compound & space group & case & functional & remark & result & observed \\
\hline
VFePt2 & P4/mmm & neutral Fe vacancy, Fe-rich & r2SCAN meta-GGA & - & formation energy E$_f$ 1.59 eV & - \\
LiBa$_2$Y$_2$Os$_6$Si$_6$ & I4/mmm, #139 & - & r2SCAN meta-GGA & - & ρ 8.21 g/cm³; cohesion energy 5.95 eV/atom; N(E$_F$) 0.41 per eV per atom & - \\
NiSi & Immm, #71 & - & r2SCAN meta-GGA & - & mean atomic volume 12.5 A^3/atom & NiSi (Pnma): volume 12.10 Å³/atom (diffraction) \\
TiWC$_2$ & P6$_3$/mmc, #194 & - & r2SCAN meta-GGA & - & modulus of elasticity in shear 243 GPa; E 585 GPa & - \\
K$_3$ScBr$_6$ & C2/c, #15 & - & r2SCAN+rVV10 & - & mean atomic volume 33.8 A^3/atom & - \\
Ge3Si5 & P-3m1 & (10-11) surface & r2SCAN+rVV10 & - & surface formation energy 1.37 J/m2 & - \\
BaPdS & Immm, #71 & - & r2SCAN meta-GGA & - & ρ 5.32 g/cm³; cohesion energy 4.38 eV/atom & - \\
Cs2Ba2SrO4 & R-3m & - & r2SCAN+rVV10 & - & ρ 5.51 g/cm³; energy relative to competing phases 26 meV atom⁻¹; cohesion energy 4.46 eV/atom & - \\
Ru2Ir2Si3As & P21/c & (100) surface & r2SCAN meta-GGA & - & E$_{vac}$ − E$_F$ 5.01 eV & - \\
CaTb$_2$Al$_2$GeTe$_8$(20-1) & P2$_1$/m, #11 & - & r2SCAN+rVV10 & may be polar & surface formation energy 0.53 J/m2 & - \\
RbCu(OH)$_4$ & C2/m, #12 & scheme: MBD-FI, parts: layers & HSE06+MBD-FI (on r2SCAN+rVV10's structures) & unreliable with an alkali metal & HSE06 exfoliation energy per unit area with many-body dispersion (MBD-FI) 35.4 meV/Å^2 & - \\
Re$_2$BC & P-3m1, #164 & - & r2SCAN meta-GGA & - & E$_f$ -0.18 eV/atom & - \\
V3Be2Si & Cmcm & (131) surface & r2SCAN meta-GGA & - & E$_{vac}$ − E$_F$ 4.28 eV & - \\
MgB$_2$O$_4$ & R-3, #148 & - & r2SCAN meta-GGA & - & E$_f$ -2.66 eV/atom & - \\
BaPdSe & P2$_1$3, #198 & neutral Se monovacancy (VSe) & r2SCAN meta-GGA & - & total magnetic moment change ΔM upon vacancy formation 0.00 μB & - \\
SiTe$_2$ & P-3m1, #164 & - & vdW-DF-cx & - & magnetic moment 0.00 Bohr magnetons per atom & - \\